Simulation summary

We ran the Bethe-Salpeter equation (on r²SCAN's bands) on CsRbCu2Se2 in P21/m and found that its S_1 exciton binding energy (BSE) is 0.519 eV, its E(first bright exciton) − E(S_1) is 0.000 meV, its energy spacing from the lowest singlet exciton (S_1) to the first nondark one is 0.000 meV, its total oscillator strength per unit volume of the lowest-energy bright exciton is 2.14 per nm³, its oscillator strength of the first bright exciton along its strongest polarization direction is 6.4 per nm³ and its singlet–triplet energy gap ΔE_ST is 66.7 meV.

When Rb₃TaSe₄ in Pnma, #62 is calculated with r²SCAN+rVV10, the net magnetization is 0.0 μ_B/atom.

We ran r²SCAN+rVV10 on AgOCN in P2₁/m, #11 (remark: without LO-TO splitting) and found that its maximum zone-center phonon frequency (no LO-TO splitting) is 2237 cm^-1. When it is measured, the highest zone-centre phonon is 2152 cm⁻¹ (powder, FT-IR absorption).

When SrHCl in P4/nmm, #129 is calculated with the Bethe-Salpeter equation (on r²SCAN's bands, from G0W0's gap), the calculated E_opt (lowest bright exciton, QP gap from G0W0) is 5.95 eV.

We ran r2SCAN on Ca2MgAsN in Ima2 and found that its ε(0) is 22.

We ran r²SCAN, for the best-conducting or the mean polarisation on Li18Cu12P13 in R3 (wavelength: 633, thickness: 10) and found that its energy of the first plasmon for the polarisation of highest conductivity or averaged over polarisations is 2.15 eV.

We ran r2SCAN on BeO in Pbam, #55 and found that its net magnetization is 0.0 μ_B/atom.

We ran r²SCAN, with a core hole on TbNiSi3 in Cmmm (element: Ni) and found that its average Ni 2p3/2 core-electron binding energy (CEBE) in the core-hole approach is 853.41 eV and its range of Ni 2p3/2 core-level binding energies across sites is 0.00 eV.

When Ba2CuSbF2 in R3m is calculated with r²SCAN+rVV10, the crystallographic density D_x is 5.66 g cm⁻³, the signed distance to the hull of all other phases (positive above) is 77 meV/atom and the crystal binding energy relative to isolated atoms is 4.64 eV/atom.

We ran PBEsol on LiMgSi in F4̄3m, #216 and found that its crystallographic density D_x is 1.64 g cm⁻³ and its density of states at the Fermi level is 0.56 per eV per atom.

When LiLaSb₂ in P4/nmm, #129 is calculated with r²SCAN+rVV10, the crystallographic density D_x is 6.10 g cm⁻³, the signed distance to the hull of all other phases (positive above) is -30 meV/atom, the crystal binding energy relative to isolated atoms is 3.92 eV/atom and the density of states at the Fermi level is 0.20 per eV per atom.

When Ca₂Ga₂Sb in R3̄m, #166 is calculated with r²SCAN, from the Fermi surface, the average Drude plasma frequency is 3.57 eV.